DFT-PBEsol run on PdMg₃ (Pm-3m) finished: cell volume per atom = 18.0 A^3/atom; vs experimental value: PdMg3 (P63cm): volume = 19.39 Å³/atom (293 K, diffraction)
DFT-PBE run on Zr₂Ti₃N₅(100) slab (C2/m), 9.0 Å slab finished: D(E) averaged from about 0.2 eV below to about 0.2 eV above EF = 0.524 states/eV per atom
DFT (LDA) run on SnGe2S3 (P3m1), (11-20) surface, 5.8 Å film (remark: doubtful: it includes the strain energy of another functional's geometry) finished: surface energy per unit area = 0.52 J/m2
HSE06@PBE run on zinc monoxide(10-10) slab, 5.6 Å slab finished: electron affinity χ = 4.37 eV; vs experimental value: electron affinity = 4.6 eV (single crystal, (10-10) face, sputtered and annealed, extrapolated to time zero after annealing, ARUPS)
DFT-PBE run on Ta₃WMo₂ (Amm2) finished: D(E) averaged from about 0.4 eV below to about 0.4 eV above EF = 0.696 states/eV per atom
DFT-PBE run on scandium orthotantalate (I4₁md), W dopant on a Ta site, substitution level 1/6 finished: total spin magnetic moment of the cell = 1 μB, max. atomic spin moment ms = 0.334 μB
DFT-PBE run on trilithium bismuthide(0001) slab (P6₃/mmc), 16.9 Å slab finished: calculated VBM–CBM gap = 0.56 eV; vs experimental value: bulk Li3Bi (Fm-3m): band gap = 0.7 eV (thermal gap)
DFT-PBE run on MoCoNiSi₆(100) slab (I4mm), 5.5 Å slab (remark: doubtful: the cell's symmetry or starting geometry may have kept it from a lower structure) finished: nearest-neighbor distance averaged over all atoms = 2.339 angstrom, height difference between the highest and lowest nuclei in the film = 3.766 angstrom, smallest interatomic separation = 2.276 angstrom
SevenNet-0 (machine-learned potential) run on Heusler TiFe₂Sn(110) slab (Fm-3m), 4.2 Å slab finished: surface energy per unit area = 1.50 J/m2
DFT (LDA) run on HfSTe (P3m1), nanosheet, thickness 1 layer (remark: doubtful: it includes the strain energy of another functional's geometry) finished: formation energy from the elements = -1.19 eV per atom
DFT-PBEsol run on GeSi₅N₈ (Pm), neutral N self-interstitial, periodic cell with 28 atoms finished: total spin magnetic moment of the cell = 1 μB, max. atomic spin moment ms = 0.295 μB
r2SCAN+rVV10 run on GeSiN₂O (Cm), neutral Ge vacancy, 30-atom supercell, referenced to the pure elements (remark: doubtful: it includes the strain energy of another functional's geometry) finished: defect formation enthalpy ΔHf = 10.10 eV
DFT-PBEsol run on Pt₂Sn₃ (P6₃/mmc), neutral Pt vacancy, periodic cell with 30 atoms finished: mean outward displacement of first-shell atoms from the defect site = -0.077 angstrom, greatest distance moved by any host atom = 0.195 angstrom
DFT-PBE run on Mo₂CrWB₁₆ (P-1) (remark: doubtful: it includes the strain energy of another functional's geometry) finished: enthalpy of mixing ΔH_mix from the C2/m end members MoCrB₈ and MoWB₈ = 5.426 meV/atom
WC run on layered Li₂MnO₃, neutral Li vacancy (site 3 of 3), 36-atom supercell, referenced to the pure elements (remark: doubtful: it includes the strain energy of another functional's geometry) finished: defect formation enthalpy ΔHf = 4.39 eV
rev-vdW-DF2 run on SnGe₃Se₄ (P2₁/m), nanosheet, thickness 1 layer finished: cleavage energy = 0.45 J/m2